DFT results

rock-salt AlAs in Fm-3m, cubic by GFN1-xTB (tight binding) => mean atomic volume 16.6 Å^3/atom; vs measured: AlAs (F-43m): volume 22.67 Å³/atom (diffraction)